Q: What does r2SCAN+rVV10 give for orthorhombic BaCl2 in Pnma?
A: The computed band gap is 5.50 eV.

Task: estimate the GW (G0W0 from PBEsol) result for rutile titanium(IV) oxide (+1.2% (001) biaxial strain).
Answer: computed band gap 3.27 eV
When unstrained TiO2 (rutile, P42/mnm) is measured, the band gap is 3.1 eV.

Task: estimate the PBEsol0 result for barium metatitanate in Pm3̄m (at the lattice parameters of SrTiO₃).
Answer: computed band gap 3.95 eV
Measurements on unstrained BaTiO3 (Pm-3m) find a band gap of 3.41 eV (thermal gap from high-temperature equilibrium conductivity (above 600 C), conductivity minimum vs PO2).

Q: What does GGA-PBEsol give for strontium dihydride in Pnma (at the lattice parameters of BaH₂)?
A: The computed band gap is 2.90 eV.

Q: What does GGA-PBEsol give for Sc2O3 in R-3m?
A: The computed band gap is 2.10 eV.
Measurements on Sc2O3 (Ia-3) find a band gap of 6.0 eV (approximate).

Q: What does rev-vdW-DF2 give for ordered AlTe₀.₅Se₀.₅ in P6₃mc?
A: The computed band gap is 0.91 eV.

Task: estimate the GW (G0W0 from PBEsol) result for AlBAs₂ in R3m (uniaxially strained by +3% along [0001]).
Answer: computed band gap 0.68 eV

Q: What does GW (G0W0 from PBE) give for zincblende aluminium arsenide in F4̄3m (+0.75% (001) biaxial strain)?
A: The computed band gap is 1.97 eV.
Measurements on unstrained AlAs (F-43m) find a band gap of 2.16 eV.

Q: What does HSE06@PBE give for SnPbCs₂Cl₆ in P4/mmm (at the lattice parameters of Cs₂PbSnBr₆)?
A: The computed band gap is 2.68 eV.

Task: estimate the WC result for InMn₆Sb in P6̄m2 (spin polarization neglected).
Answer: computed band gap 0.00 eV

Q: What does LDA give for WMoSe2Te2 in P3m1 (+1.5% biaxial strain in the (0001) plane)?
A: The computed band gap is 0.55 eV.

Q: What does GGA-PBEsol give for ordered In₀.₂₅Ga₀.₆₂₅Al₀.₁₂₅P in P3m1?
A: The computed band gap is 0.67 eV.